Within RS-DDH, SnBe2GeAs4 [I-4] (+2% biaxial strain in the (001) plane) is found to have a calculated minimum direct band gap of 1.359 eV.
Within HSE06, HfSc2PbO6 [R3] is found to have a calculated minimum direct band gap of 4.308 eV.
BiBaO2I [I4mm] (+2.25% shear strain between [100] and [001]) was studied in PBEsol, where its calculated minimum direct band gap equals 2.264 eV.
Cs2GeF2Cl4 [I4/mmm] (at 1 GPa) was studied in AM05, where its calculated minimum direct band gap equals 2.929 eV.
Within B3PW91, h-BN (+2.4% uniaxial strain along [1-100]) is found to have a calculated minimum direct band gap of 6.197 eV. In experiments on BN (hexagonal (layered), P63/mmc), the smallest direct gap is 6.42 eV (film, 300 K, photocurrent excitation spectroscopy).
Within optB88-vdW, SnSrBaO4 [Cmcm] is found to have a calculated minimum direct band gap of 2.924 eV.
HfZnO3 [R3c] was studied in DD-r²SCANH, where its calculated minimum direct band gap equals 6.350 eV.
InBPAs [Pmm2] was studied in HSE06 (remark: doubtful), where its calculated minimum direct band gap equals 0.601 eV.
Within HSE06, Mg2AsSbO6 [R-3] is found to have a calculated minimum direct band gap of 3.092 eV and a hole eff. mass (directional harmonic avg.) of 1.101 m₀.
SnRhV [F-43m] was studied in QSGW, where its calculated minimum direct band gap equals 1.442 eV.
Within HSE06+D3, ClF [P2_1/c] (at 4.5 GPa) is found to have a calculated minimum direct band gap of 3.846 eV.
Li2TiF6 [P-31m] was studied in DD-r²SCANH, where its calculated minimum direct band gap equals 10.02 eV.
Within HSE12, Ga8NP7 [P-4m2] (on the lattice of Al8NP7) is found to have a calculated minimum direct band gap of 1.712 eV.
In2BaO4 [Fd-3m] (at 1.5 GPa) was studied in HSE06, where its calculated minimum direct band gap equals 3.307 eV. In the lab, In2BaO4 (monoclinic, P21/c) at ambient pressure shows a band gap of 2.8 eV (powder, diffuse reflectance).
Within HSE06, SnSSe [I41md] (+0.5% uniaxial strain along [110]) is found to have a calculated minimum direct band gap of 1.496 eV.
Within HSE06, Ca4SeTe3 [Cmmm] (+3% uniaxial strain along [010], other dimensions held) is found to have a calculated minimum direct band gap of 2.422 eV.